In3AgSc4 (space group No. 123) by r2SCAN (remark: the magnetic order is undecided) → max. atomic moment 0.35 μB, magnetization 0.00 T, magnitude of the spin polarization at the Fermi level 0.00 %
Al5Zn12Ca2 (space group No. 166) by LDA → ΔH_f -0.18 eV atom⁻¹
Pb3ZrTi2O9 (space group Pmm2) by r2SCAN → mean atomic volume 13.6 A^3/atom
W3Si4 (space group No. 107) by r2SCAN → net magnetization 0.00 μB per atom
Zn3K2Se4 (space group No. 72) by G0W0 with spin-orbit coupling → calculated energy gap 3.46 eV [expt.: Zn3K2Se4 (P2/c): band gap = 2.97 eV (powder, diffuse reflectance)]
Ta3HfSi2 (space group No. 42) by r2SCAN → mean formation energy of a set of vacancies 2.65 eV
Bi2Ba2O5 (space group No. 14) by r2SCAN+rVV10 → ρ_calc 7.77 g/cm^3, energy above the convex hull of competing phases -36 meV per atom, atomisation energy per atom 4.77 eV atom⁻¹
Mo3ZrMgO12 (space group No. 33) by HSE06 → calculated energy gap 4.98 eV
RhIn7Sc8F48 (space group No. 148) by r2SCAN → mean atomic volume 14.9 A^3/atom
CuCd2AlS4 (space group I-42m) by the study of doping limits (r2SCAN, against HSE06's band edges) → n-type doping limit below the CBM 0.43 eV, E_F − E_V at the p-type doping limit 0.63 eV, lower of the n-type and p-type doping limits 0.43 eV
AuK5P2 (space group No. 194) by HSE06 → calculated energy gap 1.24 eV
froodite (Bi2Pd) by r2SCAN+rVV10 → ρ_calc 11.56 g/cm^3, energy above the convex hull of competing phases 8 meV per atom, atomisation energy per atom 3.39 eV atom⁻¹, DOS at the Fermi level 0.36 per eV per atom [expt.: density = 11.5 g/cm³ (froodite, synthetic, measured)]
MgGeAs2 (space group No. 122) by HSE06 → calculated direct band gap 1.51 eV
Zn3TeS2 (space group No. 9) by r2SCAN → mean atomic volume 22.3 A^3/atom
Y5InTe4 (space group I4/m) by r2SCAN+rVV10 → G-modulus 35 GPa, E 89 GPa
RuFe(201) surface (space group No. 221) by r2SCAN → surface formation energy 2.78 J m⁻²
Mn3O2(BO3) (space group Pbam) by r2SCAN+U → mean atomic volume 10.3 A^3/atom [expt.: volume = 9.74 Å³/atom (diffraction)]
NdLi3P2(0001) surface (space group No. 164) by the study of adsorption in HSE06+D4 (starting from r2SCAN's structures) → HSE06-D4 adsorption energy of CO -0.39 eV
OsNi15Sr16O48 (space group No. 8) by r2SCAN+U → ΔH_f -1.88 eV atom⁻¹
stannite SnZnCu2S4, C at an interstitial site (C(i)) by the study of a defect (r2SCAN, against HSE06's band edges) → defect formation enthalpy at mid-gap E_F under the growth conditions most favourable to the defect 3.93 eV, formation energy of the interstitial with the Fermi level at midgap, referenced to the pure element 3.93 eV
Ti3Nb2Ge3 (space group P63/mcm), (11-22) surface by r2SCAN → E_vac − E_F 4.07 eV
Ca5Ge3O11 (space group No. 2), Rb substituting for Ca (Rb(Ca)) by the study of a defect in HSE06 (with r2SCAN's lattice and size correction) → donor level below the CBM (HSE06) 4.16 eV, defect acceptor charge transition level (CTL) relative to E_V from the HSE06 hybrid functional 1.07 eV, distance of the deepest charge transition level from the closer band edge, calculated with HSE06 1.07 eV
GaSrN(001) surface (space group No. 129), slab: large by the study of adsorption in HSE06 (starting from r2SCAN's structures) → adsorption energy E_ads of H at the HSE06 level -0.58 eV
Ba7MgSn12O32 (space group Cm) by r2SCAN → ion-clamped dielectric constant (r²SCAN) 3.43
VHf15O32 (space group No. 1) by r2SCAN → G-modulus 108 GPa, E 274 GPa
cubic ScN by RPA on RPBE's orbitals, for r2SCAN+rVV10's lowest face → E_surf (RPA) 1.54 J m⁻²
TaBi3O7 (space group No. 20), face: (0 0 1) by a search for surface states (r2SCAN) → calculated energy gap at the crystal face 2.66 eV
Ca16GeMo15O48 (space group No. 2) by r2SCAN+U → G-modulus 83 GPa, E 216 GPa
Ga35AlN36 (space group P3m1) by r2SCANh → ΔH_f -0.70 eV atom⁻¹
monoclinic Ga2S3, Li at an interstitial site (Li(i)) by r2SCAN → excess volume of the cell with one added Li atom over the pristine cell 20.9 Å³, change in the cell's net magnetic moment due to a single lithium interstitial 0.00 μB
Cu4MgSc3 (space group No. 166) by r2SCAN → Wulff shape elongation 1, degree of flatness of the equilibrium particle shape 1.014, percentage of total facet area from the dominant form in the equilibrium morphology 39 %, average surface energy of the equilibrium crystal shape 1.39 J m⁻², formation energy at a particle size of 5 nm -0.048 eV atom⁻¹, sphericity of the Wulff shape 0.94
MgZr4N5 (space group I4/m) by r2SCAN+rVV10 → G-modulus 171 GPa, E 417 GPa